RPBE gives trigonal CSi₃ [P3m1] a density of states within about 0.4 eV of the Fermi energy of 0.217 states/eV per atom. DFT-PBE predicts that orthorhombic MoO₉W₂ [Cmmm] (remark: doubtful: the cell and its end members may not have kept one structure) has a WO₃–MoO₃ mixing energy (P6/mmm endmembers as reference) of 0.963 meV/atom. DFT-PBE gives a (100)-oriented surface of O₂V(B) [C2/m] (17.2-Å-thick slab) a density of states within about 0.4 eV of the Fermi energy of 0.416 states/eV per atom, a spin polarisation near the Fermi level of 84.52 % and a maximum local spin moment of 1.062 Bohr magnetons. MACE-MPA-0 (machine-learned potential) predicts that the (111) surface of antifluorite Mg2Ge [Fm-3m] (11.0 Å film) has a surface energy per unit area of 0.66 J/m^2. PW91 predicts that cubic CdSe(001) [Fm3̄m] (8.6-Å-thick slab) (remark: doubtful: it includes the strain energy of another functional's geometry) has a surface energy per unit area of 0.25 J/m^2. In experiments on GaS (P63/mmc), the band gap is 2.55 eV (derivative of transmittance and reflectance spectra). HSE06@PBE gives beta-GaS a calculated energy gap of 2.24 eV. DFT-PBEsol predicts that monoclinic As₂Ga₂InSb [Cm] ((001) biaxial strain ε∥ = -1%, ordered-cell indexing) has a lattice constant a of 7.295 Å, a b of 12.54 Å and a c-axis lattice parameter of 4.149 Å. PET-OMAD-S+D3(BJ) (machine-learned potential) predicts that S substituting for Se (6-fold site) in triclinic Sb₄Se₃Te₃ [P1̄] (substitution level 1/9) has a substitutional energy of -0.11 eV.